DFT results

DFT (r2SCAN) gives tetragonal AlRh₂Mo (space group No. 139) (remark: doubtful) a volume of 14.3 Å³/atom.

hybrid DFT (HSE06) gives NbNi4Ga (space group C2/m) (-1% biaxial strain in the (010) plane) (remark: doubtful: it relaxed to a cell whose proportions differ from the given one's by over 8%) a volume of 12.1 Å³/atom.

DFT (PBEsol) gives Mg3CdTe4 (space group P-43m) a volume of 33.6 Å³/atom.

Measurements on GaCo (Pm-3m) at ambient pressure find a volume of 11.92 Å³/atom (diffraction). DFT (r2SCAN) predicts that B2 GaCo (space group No. 221) (at 6 gigapascals) has a volume of 11.2 Å³/atom.

DFT (r2SCAN) gives orthorhombic Pd₂Pt (space group No. 63) (-4.5% uniaxial deformation along [001]) a volume of 15.0 Å³/atom.

r2SCAN+SOC predicts that cubic InPt₄Ba (space group No. 216) has a volume of 19.7 Å³/atom.

DFT (r2SCAN) gives NaSrZnBi (space group Imm2) a volume of 29.7 Å³/atom.

MS-PBEl gives cubic ZnK₂MgF₆ (space group No. 225) a volume of 13.7 Å³/atom.

Experimentally, unstrained Sn2Ag2Ba (I4/mmm) has a volume of 26.26 Å³/atom (diffraction). hybrid DFT (HSE06) gives tetragonal Sn₂Ag₂Ba (space group No. 139) (+0.75% isotropic strain within the (100) plane) a volume of 27.5 Å³/atom.

DFT (r2SCAN) predicts that tetragonal Pt₂CaGe₂ (space group No. 139) has a volume of 19.0 Å³/atom.

DFT (r2SCAN) predicts that CdTaN2 (space group P4/mmm) has a volume of 11.7 Å³/atom.

DFT-LDA gives orthorhombic ZnIrPt₂ (space group No. 65) a volume of 14.1 Å³/atom.